Simulation summary

Co4NiPt (space group P-6) by r2SCAN => density ρ 11.75 g/cm³, formation energy ΔEcp relative to the most competing phases 32 meV atom⁻¹, cohesion energy 4.92 eV atom⁻¹, electronic density of states at the Fermi level N(EF) 0.65 per eV per atom
TiBe2 (space group Fd-3m) by PBEsol => magnetization M 0.36 μB/atom
TiNF (titanium nitride fluoride) (space group P4/nmm) by r2SCAN+rVV10 => formation energy from the elements -2.54 eV atom⁻¹
VMn2B3 (space group C2/c) by r2SCAN => V/N 8.7 Å³ per atom
LaTiTaO6 (space group P312) by HSE06 => calculated minimum direct band gap 5.37 eV, density ρ 6.35 g/cm³, formation energy ΔEcp relative to the most competing phases 5 meV atom⁻¹
La5Y4Mg11 (space group P4/mmm), no spin by r2SCAN => calculated bandgap 0.00 eV
Co2VSn (space group Fm-3m) by PBE => V/N 13.6 Å³ per atom [measured: volume 13.46 Å³/atom (diffraction)]
Rb2KAlF6 (space group Fm-3m) by DD-r2SCANH with spin-orbit coupling => calculated bandgap 12.65 eV
NaBeP (space group P63/mmc) by LAK => V/N 16.9 Å³ per atom
PdTcCl6 (space group P-31c) by r2SCAN+rVV10 => V/N 23.6 Å³ per atom
Mn2VO6 (space group P42/mnm) by r2SCAN+U => formation energy ΔEcp relative to the most competing phases 16 meV atom⁻¹
Li4SmHgTl4 (space group P4/m) by r2SCAN => formation energy from the elements -0.31 eV atom⁻¹
YFeC (space group P42/mmc) by r2SCAN => max. atomic moment 2.01 μ_B, saturation magnetic polarisation Js 0.00 T, magnitude of the spin polarization at the Fermi level 0.0 %, FM stabilisation energy against the most favourable competing order -191.8 meV per magnetic atom
ScAl4CON3 (space group R3m) by HSE06 => calculated bandgap 2.15 eV
NaHSe (sodium hydrogen selenide) (space group Cc) by r2SCAN => shear modulus G 2.5 GPa
Li2CoS2 (space group Fdd2) by r2SCAN => V/N 17.0 Å³ per atom
HfW2B6 (space group P63/mmc) by r2SCAN => V/N 9.4 Å³ per atom
OsSBr9 (space group P1) by r2SCAN+rVV10 => density ρ 4.45 g/cm³, cohesion energy 2.38 eV atom⁻¹
PdCl2 (palladium chloride) (space group C2/m) by PBE => density ρ 2.91 g/cm³, formation energy ΔEcp relative to the most competing phases 27 meV atom⁻¹, cohesion energy 2.70 eV atom⁻¹ [measured: PdCl2 (phase not stated): cohesive energy 2.83 eV per atom (heats of formation); PdCl2 (rhombic, Pnnm): density 4 g/cm³]
MnRhH2 (space group P4/mmm) by r2SCAN => formation energy from the elements -0.21 eV atom⁻¹
Ta11Re2Os3Se2 (space group P4mm) by r2SCAN+rVV10 => density ρ 16.59 g/cm³, formation energy ΔEcp relative to the most competing phases 97 meV atom⁻¹, cohesion energy 8.12 eV atom⁻¹, electronic density of states at the Fermi level N(EF) 0.55 per eV per atom
GdPdAuIn (space group P4/nmm) by r2SCAN => formation energy from the elements -0.77 eV atom⁻¹
Sr2U2O7 (space group Pm) by r2SCAN+U => magnetization M 0.00 μB/atom
Cs4RbPtAu3 (space group P63/mmc) by PBE => calculated bandgap 0.95 eV